Calculated properties

## Ba1 H2 Se2 (C2/c)
r2SCAN+rVV10 results
average volume per atom: 24.4 Å^3/atom

## Al1 Bi1 O6 Te1 (Pna21)
HSE06 results
average volume per atom: 11.7 Å^3/atom

## Ag1 Cs2 Sb1 (Cmcm)
r2SCAN+rVV10 results
average volume per atom: 40.8 Å^3/atom

## Ca2RuH4 (I4/mmm)
r2SCAN results
average volume per atom: 12.6 Å^3/atom

## As6 P1 Pd1 (Pm-3m)
LDA results
average volume per atom: 17.7 Å^3/atom

## Br2 Rh1 Sc2 (P-3m1)
r2SCAN+rVV10 results
average volume per atom: 23.2 Å^3/atom

## C2 Rb2 (P-62m)
r2SCAN+rVV10 results
average volume per atom: 26.7 Å^3/atom

## PbSnSe2 (R-3m)
r2SCAN+rVV10 results
average volume per atom: 27.9 Å^3/atom

## beta-CdP2 (P43212)
r2SCAN results
average volume per atom: 23.4 Å^3/atom
measured: volume = 23.04 Å³/atom (diffraction)

## B3 Be2 (R-3m)
r2SCAN+rVV10 results
average volume per atom: 7.1 Å^3/atom

## delafossite AgAlO2 (R-3m)
r2SCAN results
average volume per atom: 11.0 Å^3/atom
measured: AgAlO2 (P63/mmc): volume = 11.09 Å³/atom (diffraction)

## Cs1 I4 Tl3 (Pm-3m)
r2SCAN+rVV10 results
average volume per atom: 45.7 Å^3/atom

## hexagonal YSi2
r2SCAN results
average volume per atom: 19.1 Å^3/atom
measured: volume = 17.53 Å³/atom (diffraction)

## RbVCl3F3 (R3m)
r2SCAN+rVV10 results
average volume per atom: 22.1 Å^3/atom

## Ba1 Pb1 Sn2 (R-3m)
r2SCAN results
average volume per atom: 32.8 Å^3/atom

## Ge3 Ni1 P4 (I-42m)
r2SCAN+rVV10 results
average volume per atom: 18.7 Å^3/atom